Computed values

| Formula | Space group | System | Method | Remark | Result | expt. |
|---|---|---|---|---|---|---|
| 2H-WSe2 | - | applied [11-20]–[1-100] shear of +1.12% | DFT-r2SCAN | - | harmonic mean of the directional hole effective masses 0.842 m_0 | WSe2 (1H monolayer, P63/mmc): hole mass 0.42 m_e (monolayer, doped, scanning SET compressibility) |
| monoclinic C4Br2F6Te | C2/c | external pressure of 6 GPa | rev-vdW-DF2 | - | harmonic mean of the directional hole effective masses 1.388 m_0 | - |
| monoclinic VLi3O4 | P2/c | uniaxial ε_[010] = -3%, ε⊥ = 0 | DFT-PBEsol | - | harmonic mean of the directional hole effective masses 1.389 m_0; strain energy Es 5.492 meV/atom; tension-positive uniaxial stress -6.584 GPa | - |
| NaHgTe | C2/m | - | DFT (LDA) | - | harmonic mean of the directional hole effective masses 0.369 m_0 | - |
| orthorhombic SnBa2O4 | Fddd | - | SG4 | doubtful | harmonic mean of the directional hole effective masses 1.838 m_0 | - |
| C16H8F6O6S2 | P-1 | at 1.5 GPa | DFT (LDA) | doubtful | harmonic mean of the directional hole effective masses 2.478 m_0 | - |
| tetragonal TiSiO4 | I41/a | - | DFT-r2SCAN | doubtful | harmonic mean of the directional hole effective masses 1.503 m_0 | - |
| bcc Ar | Im-3m | - | WC | doubtful | harmonic mean of the directional hole effective masses 3.649 m_0 | - |
| tetragonal ordered Mg0.6Hg0.4Se | I-4m2 | (001) biaxial strain, ε = -0.75% | DFT-PBEsol | - | harmonic mean of the directional hole effective masses 0.263 m_0; strain energy Es 0.386 meV/atom; average in-plane stress (tensile positive) -0.297 GPa | - |
| triclinic CH3N3O2S | P-1 | +1% [001] uniaxial strain | r2SCAN+rVV10 | - | harmonic mean of the directional hole effective masses 4.809 m_0; strain energy Es 0.033 meV/atom; tension-positive uniaxial stress 0.072 GPa | - |
| Ta2O5 | C2/m | - | WC | - | harmonic mean of the directional hole effective masses 1.240 m_0 | - |
| rhombohedral C3H12AlN | R3m | - | DFT (LDA) | doubtful | harmonic mean of the directional hole effective masses 2.983 m_0 | - |
| orthorhombic ZrSO | Pnma | - | r2SCAN+rVV10 | - | harmonic mean of the directional hole effective masses 0.797 m_0 | - |
| tetragonal SnPbLi2S2Se2 | P-421m | - | DFT-PBEsol | doubtful | harmonic mean of the directional hole effective masses 0.586 m_0 | - |
| monoclinic C13H10N4O5 | C2 | external pressure of 2 GPa | r2SCAN+D3(BJ)-ATM | - | harmonic mean of the directional hole effective masses 2.643 m_0 | - |
| AlPTe2Se2 | P1 | - | PBEsol+D3(BJ) | doubtful | harmonic mean of the directional hole effective masses 0.741 m_0 | - |